We ran MACE-MPA-0 (machine-learned potential) on ordered PbSn2Se2.5Te0.5 (P3m1) (remark: without LO-TO splitting) and found that its highest Γ-point phonon frequency is 156 1/cm.
When ordered HgS0.25Te0.75 (P3m1) is calculated with DFT-r2SCAN, the lowest optical phonon frequency at Γ (imaginary shown as negative) is 14.05 1/cm.
When SnCdCu2TeS3 (Cm) is calculated with DFT-r2SCAN, the formation enthalpy is -0.45 eV atom⁻¹.
We ran PET-OMat-S (machine-learned potential) on RuIrPbO6 (P312) (at 8 GPa) (remark: without LO-TO splitting) and found that its highest Γ-point phonon frequency is 601 1/cm.
We ran HSE06+D3(BJ) on ThOHI (R-3m) and found that its calculated E_g (direct) is 4.299 eV.
When B4P2AsSb (Amm2) (P = 5 GPa) is calculated with GFN1-xTB (tight binding), the calculated bandgap is 1.06 eV.
We ran GAM on RhKF6 (R-3) and found that its cell volume per atom is 15.4 A^3/atom.
We ran r2SCAN+D3(BJ) on CN6O (Pnma) (at 2 GPa) and found that its distance from N to its farthest first-shell neighbor is 1.395 angstrom and its volumetric change is -11.23 %.
We ran SCAN+rVV10 on RbSiH3 (P21/m) and found that its harmonic average of the effective mass of holes over crystal directions is 1.131 m_e.
When ZnAsSe2S (P-1) is calculated with MACE-MPA-0+D3(BJ) (machine-learned potential), the cell volume per atom is 22.3 A^3/atom.
When Na2SiTeO6 (R3) is calculated with DD-RSH-CAM+SOC, the calculated E_g (direct) is 7.746 eV.
When TaZrN2 (P-3m1) is calculated with PET-OMAD-S (machine-learned potential), the C44 is 177.9 GPa, the Hill-averaged Poisson ratio is 0.245, the v_L (polycrystal) is 6.655 km/s, the polycrystalline transverse sound velocity is 3.867 km/s and the Debye temperature from elastic constants is 568.3 K.
When ordered In0.2Sc0.2Al0.6N (R3m) (-1.2% uniaxial deformation along [0001]) is calculated with DFT-PBEsol, the static dielectric constant is 10.6.
When CdSe0.2Te0.8 (alloy, F-43m) is measured, the band gap is 1.43 eV (photoluminescence). We ran HISS on ordered CdSe0.2Te0.8 (I-4m2) and found that its calculated E_g (direct) is 1.755 eV.
We ran DFT-PBEsol on Ga2Au2YSr (P-3m1) and found that its cell volume per atom is 22.2 A^3/atom.
Experiment gives ZrP (Fm-3m) a volume of 18.30 Å³/atom (diffraction). We ran PET-OMAD-S (machine-learned potential) on NaCl-type zirconium monophosphide and found that its cell volume per atom is 17.9 A^3/atom.